Computed values

Crystal & Symmetry & Case & Method & Remark & Result & observed \\
\hline
rhombohedral carbon & R-3m & sheet, N = 2 layers & r²SCAN+rVV10 & doubtful & electron work function 4.30 eV & C (graphene, P63/mmc): work function = 4.46 eV (monolayer, threshold X-PEEM) \\
wurtzite InP & P63mc & neutral P vacancy, 36-atom cell & BLYP & doubtful & total magnetization of the cell 0.221 Bohr magnetons; largest atomic spin magnetic moment 0.031 Bohr magnetons & - \\
YMn6SnGe5 & P-6m2 & - & DFT-PBE & - & density 7.630 g/cc; mean NN distance 2.579 Å; unit-cell edge length a 5.206 Å; c 8.349 Å; mean bond length at the Sn site for 6-fold coordination 2.633 Å; mean bond length at the Ge site for 6-fold coordination 2.618 Å & - \\
orthorhombic ZnMn2S3(001) surface & Immm & 16.0-Å-thick slab & DFT-PBEsol & not the ground state & E_surf 0.76 J m⁻² & - \\
tetragonal Ti2LaKO6(100) surface & I-42m & 10.9-Å-thick slab & DFT-PBE & - & electron affinity 3.72 eV & - \\
rhombohedral Ti4C3N & R-3m & - & DFT-PBE & doubtful: it includes the strain energy of another functional's geometry & E_f -1.15 eV per atom & - \\
zinc-blende GaBi & F-43m & neutral Cu interstitial, 32-atom cell & DFT-PBE & - & density of states within about 0.4 eV of the Fermi energy 0.154 states/eV per atom & - \\
orthorhombic NiCo3Si8 & Pmmm & neutral Co vacancy defect (site 1 of 2), relative to the pure elements, supercell of 24 atoms & PET-OMat-S (machine-learned potential) & - & defect formation energy 2.43 eV & - \\
SnAsSe3 & - & Ga substituting for Sn in a sheet, 1 in 6 & DFT-PBEsol & - & electron work function 4.82 eV & - \\
orthorhombic zirconium & Cmcm & substitutional Ca, 12.5% Ca-doped, under -1.5% (10-10) epitaxial strain & DFT-PBE & - & unit-cell edge length a 3.174 Å; cell parameter along the b axis 5.816 Å; c 5.096 Å; mean dopant–neighbour distance over the 12 closest atoms 3.235 Å; per-atom volume change ΔV/V0 2.250 % & - \\
In2BAs3 & P3m1 & (11-20) surface, 6.0 Å film & PBEsol+D3 & - & E_vac − E_VBM 4.49 eV & - \\
monoclinic ordered H2Mg0.5Zn0.5O2 & C2/m & Sb substituting for Mg, site fraction 1/4 & PBE+D3(BJ) & - & unit-cell edge length a 10.76 Å; cell parameter along the b axis 3.325 Å; c 5.690 Å; mean dopant–neighbour distance over the 6 closest atoms 2.367 Å; per-atom volume change ΔV/V0 7.432 % & - \\
yttrium disilicate & - & (110) film, roughly 11 angstroms thick & HSE06@PBE & - & computed minimum direct energy gap 5.854 eV & - \\
Y3ScCu4 & Im-3m & - & DFT-PBE & - & density 5.820 g/cc; mean NN distance 2.971 Å; unit-cell edge length a 6.861 Å; mean bond length at the Y site for 8-fold coordination 2.971 Å; mean bond length at the Sc site for 8-fold coordination 2.971 Å & - \\
orthorhombic phosphorus pentoxide & Fdd2 & neutral O vacancy defect (site 2 of 3), P-rich limit, 42-atom supercell & MACE-MPA-0 (machine-learned potential) & - & defect formation energy 1.87 eV & - \\
zinc-blende hafnium carbide(110) surface & - & 7.1-Å-thick slab & DFT-PBE & - & mean NN distance 2.110 Å; geometric slab thickness excluding atomic radii 5.209 Å; shortest interatomic distance 2.097 Å & - \\
ScBSe3 & I-4m2 & (100) surface, 7.2 Å film & DFT (r2SCAN) & doubtful: it includes the strain energy of another functional's geometry & E_surf 0.31 J m⁻² & - \\
monoclinic sodium azide(100) surface & - & 11.8-Å-thick slab & HSE06@PBE & - & computed electronic band gap 5.42 eV & - \\
trigonal ReMoS3Se & P3m1 & - & optB88-vdW & doubtful: the cell's symmetry or starting geometry may have kept it from a lower structure & density of states within about 0.4 eV of the Fermi energy 0.393 states/eV per atom & - \\
tetragonal ordered Hf0.5Zr0.5Si0.5Ge0.5O4 & I-4 & - & PW91 & - & CBM effective mass 1.63 m_e & - \\
Ga2TeSe & P63mc & sheet, 4 layers & r²SCAN+D3(BJ) & doubtful & E_vac − E_VBM 4.33 eV & - \\
AlB2-type ScB2 & P6/mmm & (11-20) surface, 7.8 Å film & PET-OMAD-S (machine-learned potential) & - & E_surf 3.13 J m⁻² & - \\
Ag2InSn & - & (010) film, about 10 Å thick (on the ordered crystal's own axes), with Au for the outermost In & DFT (LDA) & doubtful & density of states within about 0.2 eV of the Fermi energy 0.278 states/eV per atom & - \\
monoclinic yttrium niobate(100) surface & P21 & 10.4-Å-thick slab & MACE-MPA-0 (machine-learned potential) & - & E_surf 0.85 J m⁻² & - \\
trigonal ordered Cd0.5Zn0.5Te(11-20) surface & P3m1 & 13.3-Å-thick slab & PBE0@PBE & - & electron affinity 3.22 eV & - \\
diamond cubic silicon(001) surface & - & 10.9 Å thick hydrogen-passivated film & DFT-PBE & doubtful: it includes the strain energy of another functional's geometry & surface energy γ relative to the bulk crystal and gas-phase H2 0.456 J m⁻² & - \\
beta-germanium nitride(0001) surface & P63/m & 7.7-Å-thick slab & DFT (LDA) & - & computed minimum direct energy gap 0.825 eV & - \\
monoclinic Sn2In2Au(001) surface & C2/m & 12.7-Å-thick slab & revPBE & doubtful: it includes the strain energy of another functional's geometry & E_surf 0.25 J m⁻² & - \\
rhombohedral molybdenum disulfide & - & sheet, N = 3 layers & HSE06@PBE & - & computed electronic band gap 1.51 eV & - \\
trigonal Al2InP2As & P3m1 & neutral In-on-As antisite defect, 54-atom host supercell & DFT (r2SCAN) & - & computed largest eigenvalue gap in the neighborhood of the Fermi level 0.718 eV; computed HOMO-LUMO gap 0.000 eV & - \\
monoclinic Co3Li4OF8 & Cm & - & DFT (r2SCAN) & - & largest atomic spin magnetic moment 2.618 Bohr magnetons & - \\
rhombohedral ordered Sn0.25Si0.25Ge0.5(11-20) surface & R3m & 6.3 Å thick hydrogen-passivated film & LAK & - & electron affinity 3.22 eV & - \\